Simulation summary

SevenNet-0 (machine-learned potential) predicts that ordered AgCl₀.₇₅Br₀.₂₅ in I4̄2m, No. 121 has a volume of 28.7 Å³ per atom.

SG4 predicts that TaN in P6₃/mmc, No. 194 has a volume of 10.6 Å³ per atom. As measured, TaN (P63/mmc) has a volume of 9.89 Å³/atom (diffraction).

HSE06 predicts that BeHg₃S₄ in I4̄2m, No. 121 (biaxially strained by +1% in the (001) plane) has a volume of 22.5 Å³ per atom.

HSE12s predicts that CaRuSn in P4/nmm, No. 129 has a volume of 23.8 Å³ per atom.

SevenNet-l3i5 (machine-learned potential) predicts that IrAlO4 in I41md has a volume of 10.1 Å³ per atom.

PBEsol predicts that Sn₃PO₄F₃ in R3, No. 146 has a volume of 17.1 Å³ per atom. In experiments on Sn3PO4F3 (R3), the volume is 17.34 Å³/atom (diffraction).

PET-OMat-S (machine-learned potential) predicts that Hg7S3SeTe3 in R3m has a volume of 31.7 Å³ per atom.

PET-MAD-S 1.6 (machine-learned potential) predicts that Mg₂ZnO₃ in I4/mmm, No. 139 (8 GPa) has a volume of 9.0 Å³ per atom.

rMS-RPBEl gives Nb₃W₃Ge₂Si in P6̄2m, No. 189 a volume of 15.7 Å³ per atom.

HISS gives InGe2 in C2/m (remark: doubtful) a volume of 21.0 Å³ per atom.

PBEsol gives BaSrMgP₂ in Cm, No. 8 a volume of 27.9 Å³ per atom.

AM05 gives PtSe₂ in Fd3̄m, No. 227 a volume of 23.5 Å³ per atom. Experiment gives PtSe2 (P-3m1) a volume of 20.18 Å³/atom (diffraction).

r2SCAN gives Ca₂Pt₃Zn in R3̄m, No. 166 a volume of 18.4 Å³ per atom.

LDA gives IrSb in P6₃/mmc, No. 194 a volume of 18.8 Å³ per atom.

LDA predicts that CaAlF₆ in Fm3̄m, No. 225 (uniaxial [111] strain of +0.75%) has a volume of 15.6 Å³ per atom.

LDA predicts that Sc2Al2AsS3 in Imm2 has a volume of 17.2 Å³ per atom.

HSE06 gives Mg2HgZn2O5 in R3m a volume of 12.8 Å³ per atom.

PBEsol predicts that ordered HgS₀.₅Te₀.₅ in I4̄2d, No. 122 has a volume of 29.6 Å³ per atom.

PBEsol predicts that CuNb₂S₅O in P1, No. 1 (uniaxial [010] strain of +4.5%) has a volume of 21.0 Å³ per atom.

optB88-vdW gives Ti₂Pt₂S₃Se₅ in Pm, No. 6 (uniaxial [001] strain of +0.75%) a volume of 21.7 Å³ per atom.

mBEEF gives V₄CN₃ in Pmm2, No. 25 a volume of 8.6 Å³ per atom.

TM predicts that SrCu₄As₂ in R3̄m, No. 166 has a volume of 16.3 Å³ per atom. Experiment gives it a volume of 17.08 Å³/atom (diffraction).

LDA predicts that InGa₃Te₂S₂ in P3m1, No. 156 has a volume of 25.8 Å³ per atom.

MACE-MPA-0 (machine-learned potential) gives KTiO₃ in C2/m, No. 12 a volume of 12.8 Å³ per atom.